C34H28N4 (C2/m): calculated and measured properties

### Volume
| source | value | notes |
|---|---|---|
| expt. | 10.25 Å³/atom | 296 K, diffraction |
| HSE06+D3(BJ) | 9.807 Å³/atom | calculated |
| r2SCAN+rVV10 | 9.61 Å³/atom | calculated |
| LDA | 8.584 Å³/atom | calculated |
| r2SCAN+D3(BJ) | 9.671 Å³/atom | calculated |
| BEEF-vdW | 10.78 Å³/atom | calculated |
| rVV10 | 9.603 Å³/atom | calculated |
| r2SCAN+D3(BJ)-ATM | 9.813 Å³/atom | calculated |
| MACE-MPA-0+D3(BJ) (machine-learned potential) | 10.05 Å³/atom | calculated |